We ran LDA on substitutional As on the Sn site (As_Sn) in Ti₅Sn₃ (P6₃/mcm, #193) (1 in 12) and found that its density of states within about 0.4 eV of the Fermi level is 0.941 states/eV per atom.
When the (010) surface of Al2GaPAs2 (Imm2) (17.8 Å film) is calculated with MACE-MPA-0 (machine-learned potential), the surface energy is 0.65 J/m2.
When Ca₂MgIn₆(101̄0) (P3̄m1, #164) (11.1 Å film) is calculated with PBEsol, the work function is 3.54 eV.
When the (010) surface of GaAl2B2N5 (Imm2) (21.4 Å film) is calculated with LDA (remark: doubtful: it includes the strain energy of another functional's geometry), the surface energy is 3.08 J/m2.
We ran PET-MAD-S 1.6 (machine-learned potential) on substitutional Hg on the Zn site (Hg_Zn) in Ba₃Au₂Zn₂P₄ (P3̄m1, #164) (1 in 8) and found that its substitution energy is 0.87 eV.
We ran PBEsol on a neutral Ge-on-Si antisite defect (Ge_Si) in CaAg₂GeSi (I4mm, #107) (25-atom cell) and found that its density of states within about 0.4 eV of the Fermi level is 0.306 states/eV per atom.
We ran PBEsol on a neutral vacancy on the Ga sublattice (V_Ga) (12-fold site) in IrGa₂ (P6̄2m, #189) (27-atom cell) and found that its density of states within about 0.4 eV of the Fermi level is 0.335 states/eV per atom.
When BeTl₂SiTe₄ (I4̄2m, #121) is calculated with HSE06, the calculated smallest direct gap is 0.904 eV.
When a neutral W-on-Ta antisite defect (W_Ta) (14-fold site) in Ta₂NbW₄ (Cm, #8) (28-atom cell) is calculated with OFR2, the density of states within about 0.4 eV of the Fermi level is 0.622 states/eV per atom.
We ran HSE06 on a neutral vacancy on the Pd sublattice (V_Pd) in Sc₃Pd₂In₃ (P6̄2m, #189) (24-atom cell, from the pure elements) (remark: doubtful: it includes the strain energy of another functional's geometry) and found that its formation energy is 2.40 eV.
We ran r²SCAN on Br substituting for Se (next to 4 Zn) in Cd2Zn2SSe3 (R3m) (1 in 12) and found that its calculated widest gap near the Fermi level is 0.978 eV and its calculated gap between filled and empty levels is 0.000 eV.
When InGaAl₃Sb₅ (Imm2, #44) is calculated with r²SCAN, the lattice constant a is 4.415 Å, the lattice constant b is 4.416 Å and the lattice constant c is 31.20 Å.
We ran PBEsol on substitutional Al on the Ge site (Al_Ge) (site 2 of 2) in SnGe₂SiSe₈ (P2, #3) (1 in 8) (remark: doubtful: the moment doesn't fit the electron count, so bands are partly filled on this k-mesh) and found that its net spin moment of the cell is 0.704 μB and its largest spin moment on one atom is 0.041 μB.
When a neutral vacancy on the O sublattice (V_O) (next to 1 Co) in Sr₄TiCoO₈ (Cmmm, #65) (28-atom cell, from the pure elements) is calculated with r²SCAN (remark: doubtful: the run may have ended in a false, metastable or unconverged electronic or spin state), the formation energy is 3.32 eV.
When FeRh2Se4 (P-1) is calculated with PBEsol, the lattice constant a is 3.637 Å, the lattice constant b is 6.218 Å and the lattice constant c is 6.336 Å.
We ran PET-OMat-S (machine-learned potential) on substitutional Cd on the Sn site (Cd_Sn) (6-fold site) in Ir₂PdSn₄ (R3̄m, #166) (1 in 16) and found that its substitution energy is 0.69 eV.
When a neutral Pd interstitial (Pdᵢ) in NaPdTl₂F₆ (I4/mmm, #139) (30-atom cell) is calculated with HSE06, the density of states within about 0.4 eV of the Fermi level is 0.183 states/eV per atom.
We ran PBEsol on substitutional Zn on the Li site (Zn_Li) in Li₂TlBiCl₆ (R3̄, #148) (1 in 6) and found that its substitution energy is 3.17 eV.
When ScCo₄Sb₂(1 0 0) (P4₂/mnm, #136) (7.3 Å film) is calculated with HSEsol, the calculated band gap is 0.00 eV.
We ran r2SCAN+D3(BJ) on AgNCO (P2₁/m, #11) and found that its lattice constant a is 3.295 Å, its lattice constant b is 6.150 Å, its lattice constant c is 5.610 Å, its density is 4.384 g/cm³, its mean distance to the nearest neighbour is 1.422 Å and its β of the conventional cell is 93.09 °. In the lab, it shows a = 5.474, b = 6.378, c = 3.417 Å (neutron powder diffraction, on the paper's own axes) and a density of 4 g/cm³ (293 K).
We ran DSH on S substituting for O in LaAlB2O6 (R-3) (16.7% S) and found that its calculated widest gap near the Fermi level is 6.794 eV and its calculated gap between filled and empty levels is 6.794 eV.
We ran PET-OMAD-S (machine-learned potential) on substitutional Pd on the Cu site (Pd_Cu) (10-fold site) in Ir₂Cu₃Al₅ (C2/m, #12) (1 in 12) and found that its substitution energy is -0.86 eV.
We ran r²SCAN on Sc₂CoAl₈ (P4/mmm, #123) and found that its density of states within about 0.4 eV of the Fermi level is 0.306 states/eV per atom.
When substitutional Cs on the Ba site (Cs_Ba) in BaCuSi (P2₁3, #198) (1 in 8) is calculated with r²SCAN, the lattice constant a is 6.638 Å, the mean distance from the doped site to its 20 nearest neighbours is 3.737 Å and the change in volume per atom is 0.917 %.
When Rh₃BSn(1 0 0) (I4/mcm, #140) (11.4 Å film) is calculated with r2SCAN+SOC, the work function is 4.31 eV.
We ran r²SCAN on a neutral Pd-on-Co antisite in Co2PdNi5 (Pbam) (32-atom cell) and found that its density of states within about 0.4 eV of the Fermi level is 1.095 states/eV per atom, its spin polarisation near the Fermi level is -75.65 %, its net spin moment of the cell is 30.57 μB and its largest spin moment on one atom is 2.136 μB.
We ran LDA on substitutional Cd on the Hg site (Cd_Hg) (site 3 of 4) in Mg₂Hg₄Se₃Te₃ (P1, #1) (1 in 12) (remark: doubtful: it includes the strain energy of another functional's geometry) and found that its substitution energy is -0.40 eV.
When LaZnAl(0 1 0) (Pnma, #62) (9.3 Å film) is calculated with HISS, the work function is 3.41 eV.
When MnCo₄Pd (P2/m, #10) is calculated with LDA+SOC, the net magnetic moment is 1.58 μB/atom.
When a sheet of GaAlSeS (P3̄m1, #164) (1 layer) is calculated with r2SCAN+D3(BJ), the formation energy is -0.78 eV/atom.
When substitutional Hf on the Au site (Hf_Au) in α-TiAu (1 in 16) is calculated with r²SCAN, the density of states within about 0.4 eV of the Fermi level is 0.674 states/eV per atom.
When Hf₃Zr₂S₅Se₅ (Cm, #8) is calculated with r2SCAN+rVV10, the hole mass (harmonic mean over directions) is 0.305 m_e.